Sc2PdCu (P4/mmm, #123)
functional: r2SCAN meta-GGA
rigidity modulus: 40.6 GPa
Young's modulus (Y): 108 GPa
lateral contraction ratio ν: 0.33
ρ_calc: 6.20 g/cc
bulk modulus: 108 GPa
universal anisotropy factor A_U: 0.13

B2 LuHg
functional: r2SCAN meta-GGA
rigidity modulus: 33.7 GPa
Young's modulus (Y): 88.9 GPa
lateral contraction ratio ν: 0.32
ρ_calc: 13.2 g/cc
bulk modulus: 81.6 GPa
universal anisotropy factor A_U: 0.86

Fe5Ni7 (C2/m, #12)
functional: r2SCAN meta-GGA
rigidity modulus: 74.5 GPa
Young's modulus (Y): 198 GPa
lateral contraction ratio ν: 0.33
ρ_calc: 8.59 g/cc
bulk modulus: 194 GPa
universal anisotropy factor A_U: 0.92

BaRhPdSn2 (P4/nmm, #129)
functional: r2SCAN meta-GGA
rigidity modulus: 30.9 GPa
Young's modulus (Y): 82.1 GPa
lateral contraction ratio ν: 0.33
ρ_calc: 8.12 g/cc
bulk modulus: 79.2 GPa
universal anisotropy factor A_U: 0.56

Ba8Ge2P (C2/m, #12)
functional: r2SCAN meta-GGA
rigidity modulus: 10.6 GPa
Young's modulus (Y): 26.1 GPa
lateral contraction ratio ν: 0.23
ρ_calc: 4.57 g/cc
bulk modulus: 15.6 GPa
universal anisotropy factor A_U: 0.49

Ba3PtS2 (Immm, #71)
functional: r2SCAN+rVV10
rigidity modulus: 24.5 GPa
Young's modulus (Y): 62.3 GPa
lateral contraction ratio ν: 0.27
ρ_calc: 5.74 g/cc
bulk modulus: 45.0 GPa
universal anisotropy factor A_U: 1.1

Sr3SiP4 (Pnma, #62)
functional: r2SCAN meta-GGA
rigidity modulus: 31.4 GPa
Young's modulus (Y): 77.5 GPa
lateral contraction ratio ν: 0.23
ρ_calc: 3.50 g/cc
bulk modulus: 47.6 GPa
universal anisotropy factor A_U: 0.33

Ba2Zn2AsPO (Cm, #8)
functional: r2SCAN meta-GGA
rigidity modulus: 34.5 GPa
Young's modulus (Y): 86.5 GPa
lateral contraction ratio ν: 0.25
ρ_calc: 5.65 g/cc
bulk modulus: 57.6 GPa
universal anisotropy factor A_U: 0.44

RuPtAg (P4/nmm, #129)
functional: r2SCAN meta-GGA
rigidity modulus: 88.4 GPa
Young's modulus (Y): 232 GPa
lateral contraction ratio ν: 0.31
ρ_calc: 14.7 g/cc
bulk modulus: 201 GPa
universal anisotropy factor A_U: 0.63

Sc4CoIr2 (R-3m, #166)
functional: r2SCAN meta-GGA
rigidity modulus: 47.5 GPa
Young's modulus (Y): 125 GPa
lateral contraction ratio ν: 0.32
ρ_calc: 8.07 g/cc
bulk modulus: 117 GPa
universal anisotropy factor A_U: 0.52

Ni3Ir (Cmmm)
functional: r2SCAN meta-GGA
rigidity modulus: 120 GPa
Young's modulus (Y): 311 GPa
lateral contraction ratio ν: 0.29
ρ_calc: 13.1 g/cc
bulk modulus: 245 GPa
universal anisotropy factor A_U: 0.63

Zr8C4ON3 (R-3m)
functional: r2SCAN meta-GGA
rigidity modulus: 167 GPa
Young's modulus (Y): 407 GPa
lateral contraction ratio ν: 0.22
ρ_calc: 6.89 g/cc
bulk modulus: 239 GPa
universal anisotropy factor A_U: 0.04

γ-disodium hexafluorozirconate
functional: r2SCAN meta-GGA
rigidity modulus: 22.2 GPa
Young's modulus (Y): 57.5 GPa
lateral contraction ratio ν: 0.29
ρ_calc: 3.53 g/cc
bulk modulus: 45.8 GPa
universal anisotropy factor A_U: 0.52

ScMgCu4Sn2 (P4/mmm, #123)
functional: r2SCAN meta-GGA
rigidity modulus: 37.1 GPa
Young's modulus (Y): 99.2 GPa
lateral contraction ratio ν: 0.34
ρ_calc: 7.26 g/cc
bulk modulus: 101 GPa
universal anisotropy factor A_U: 1.8

La4RhAg2In (R-3m)
functional: r2SCAN meta-GGA
rigidity modulus: 7.7 GPa
Young's modulus (Y): 22.1 GPa
lateral contraction ratio ν: 0.44
ρ_calc: 7.58 g/cc
bulk modulus: 60.0 GPa
universal anisotropy factor A_U: 49

magnesium metaborate (C2/c, #15)
functional: r2SCAN meta-GGA
rigidity modulus: 102 GPa
Young's modulus (Y): 253 GPa
lateral contraction ratio ν: 0.25
ρ_calc: 3.33 g/cc
bulk modulus: 157 GPa
universal anisotropy factor A_U: 1.4

ZnPtTeO6 (P-31c, #163)
functional: r2SCAN meta-GGA
rigidity modulus: 64.1 GPa
Young's modulus (Y): 168 GPa
lateral contraction ratio ν: 0.31
ρ_calc: 7.91 g/cc
bulk modulus: 138 GPa
universal anisotropy factor A_U: 1.3

Sc2TaCo2 (Immm, #71)
functional: r2SCAN meta-GGA
rigidity modulus: 42.3 GPa
Young's modulus (Y): 113 GPa
lateral contraction ratio ν: 0.34
ρ_calc: 7.68 g/cc
bulk modulus: 115 GPa
universal anisotropy factor A_U: 0.91

Mn2Ni9Ge (P4/mmm)
functional: r2SCAN meta-GGA
rigidity modulus: 95.4 GPa
Young's modulus (Y): 246 GPa
lateral contraction ratio ν: 0.29
ρ_calc: 8.83 g/cc
bulk modulus: 193 GPa
universal anisotropy factor A_U: 0.95

ScZr4N5 (I4/m)
functional: r2SCAN meta-GGA
rigidity modulus: 167 GPa
Young's modulus (Y): 411 GPa
lateral contraction ratio ν: 0.23
ρ_calc: 6.69 g/cc
bulk modulus: 255 GPa
universal anisotropy factor A_U: 0.16

CaCrMnC2 (I-4m2, #119)
functional: r2SCAN meta-GGA
rigidity modulus: 49.1 GPa
Young's modulus (Y): 128 GPa
lateral contraction ratio ν: 0.30
ρ_calc: 4.38 g/cc
bulk modulus: 103 GPa
universal anisotropy factor A_U: 6.4

BaLa2FeN4 (Cmcm, #63)
functional: r2SCAN meta-GGA
rigidity modulus: 45.7 GPa
Young's modulus (Y): 119 GPa
lateral contraction ratio ν: 0.30
ρ_calc: 6.17 g/cc
bulk modulus: 98.1 GPa
universal anisotropy factor A_U: 0.58

NiAuF6 (R-3, #148)
functional: r2SCAN+U
rigidity modulus: 26.0 GPa
Young's modulus (Y): 64.0 GPa
lateral contraction ratio ν: 0.23
ρ_calc: 6.12 g/cc
bulk modulus: 36.7 GPa
universal anisotropy factor A_U: 3.0

MgMn2Au4Al (P4/mmm)
functional: r2SCAN meta-GGA
rigidity modulus: 33.6 GPa
Young's modulus (Y): 92.1 GPa
lateral contraction ratio ν: 0.37
ρ_calc: 11.9 g/cc
bulk modulus: 117 GPa
universal anisotropy factor A_U: 4.2

HfNbO4 (P2_1/c, #14)
functional: r2SCAN meta-GGA
rigidity modulus: 87.0 GPa
Young's modulus (Y): 232 GPa
lateral contraction ratio ν: 0.33
ρ_calc: 7.55 g/cc
bulk modulus: 234 GPa
universal anisotropy factor A_U: 1.9

Ca2Ni2Rh (Immm, #71)
functional: r2SCAN meta-GGA
rigidity modulus: 37.0 GPa
Young's modulus (Y): 96.7 GPa
lateral contraction ratio ν: 0.31
ρ_calc: 5.44 g/cc
bulk modulus: 80.6 GPa
universal anisotropy factor A_U: 0.86

Mn2TiO6 (P-31m)
functional: r2SCAN+U
rigidity modulus: 138 GPa
Young's modulus (Y): 348 GPa
lateral contraction ratio ν: 0.26
ρ_calc: 4.92 g/cc
bulk modulus: 241 GPa
universal anisotropy factor A_U: 0.22

Sc3Se (Pnma, #62)
functional: r2SCAN meta-GGA
rigidity modulus: 44.3 GPa
Young's modulus (Y): 109 GPa
lateral contraction ratio ν: 0.23
ρ_calc: 4.06 g/cc
bulk modulus: 66.2 GPa
universal anisotropy factor A_U: 0.48

2H-vanadium diselenide (P6_3/mmc, #194)
functional: r2SCAN+rVV10
rigidity modulus: 24.6 GPa
Young's modulus (Y): 61.8 GPa
lateral contraction ratio ν: 0.26
ρ_calc: 5.64 g/cc
bulk modulus: 31.8 GPa
universal anisotropy factor A_U: 4.0
measured: VSe2 (1T trigonal, P-3m1): bulk modulus 46.5 GPa (300 K, high-pressure powder x-ray diffraction)

Ga2Si2O7 (P2_1/c, #14)
functional: r2SCAN meta-GGA
rigidity modulus: 71.1 GPa
Young's modulus (Y): 181 GPa
lateral contraction ratio ν: 0.27
ρ_calc: 4.24 g/cc
bulk modulus: 121 GPa
universal anisotropy factor A_U: 0.38

YbNiSn (Pnma, #62)
functional: r2SCAN meta-GGA
rigidity modulus: 34.2 GPa
Young's modulus (Y): 90.2 GPa
lateral contraction ratio ν: 0.32
ρ_calc: 9.68 g/cc
bulk modulus: 82.4 GPa
universal anisotropy factor A_U: 0.37

Y2MgZn4Ga3 (P-4m2, #115)
functional: r2SCAN meta-GGA
rigidity modulus: 49.5 GPa
Young's modulus (Y): 123 GPa
lateral contraction ratio ν: 0.24
ρ_calc: 6.04 g/cc
bulk modulus: 79.7 GPa
universal anisotropy factor A_U: 0.11